First-principles data

HSE06 predicts that neutral hydrogen in an interstitial position in layered perovskite MnK₂F₄ (28-atom cell) (remark: doubtful) has a computed largest Eg near the Fermi energy of 2.521 eV.

PBE+D3(BJ) gives a neutral silicon vacancy (site 1 of 2) in orthorhombic ordered Ge₀.₂₅Si₀.₇₅O₂ [Cmmm, no. 65] (24-atom cell) (remark: doubtful: the moment doesn't fit the electron count, so bands are partly filled on this k-mesh) a computed largest Eg near the Fermi energy of 3.662 eV and a computed energy separation between the highest filled and lowest empty states of 0.000 eV.

HSE06 gives neutral hydrogen in an interstitial position in rhombohedral MnS [R-3m, no. 166] (28-atom cell) a computed largest Eg near the Fermi energy of 2.376 eV, a computed energy separation between the highest filled and lowest empty states of 2.376 eV, a net spin magnetisation per cell of 1 μB and a highest spin moment of any atom of 4.398 μB.

SCAN gives monoclinic GeSi₂O₆ [C2, no. 5] a computed largest Eg near the Fermi energy of 5.431 eV and a computed energy separation between the highest filled and lowest empty states of 5.431 eV.

PBEsol predicts that a tungsten substitutional on molybdenum in tetragonal MoZnSr₂O₆ [I4/m, no. 87] (1 in 4) has a computed largest Eg near the Fermi energy of 2.293 eV and a computed energy separation between the highest filled and lowest empty states of 2.293 eV. Measurements on undoped MoZnSr2O6 (I4/m) find a band gap of 2.7 eV (powder, diffuse reflectance).

LDA predicts that a neutral germanium-on-silicon antisite in hexagonal ordered Ge₁.₅Si₁.₅N₄ [P-6, no. 174] (28-atom cell) has a computed largest Eg near the Fermi energy of 3.182 eV and a computed energy separation between the highest filled and lowest empty states of 3.182 eV.

HSE06@PBE gives a nitrogen substitutional on oxygen in rhombohedral HfLi₈O₆ [R-3, no. 148] (16.7% N) a computed largest Eg near the Fermi energy of 3.540 eV, a computed energy separation between the highest filled and lowest empty states of 1.922 eV, a net spin magnetisation per cell of 1 μB and a highest spin moment of any atom of 0.262 μB.

PBEsol gives an indium substitutional on zinc (site 2 of 2) in triclinic Zn₄CaSrP₄ [P-1, no. 2] (1 in 12) a computed largest Eg near the Fermi energy of 0.592 eV and a computed energy separation between the highest filled and lowest empty states of 0.000 eV.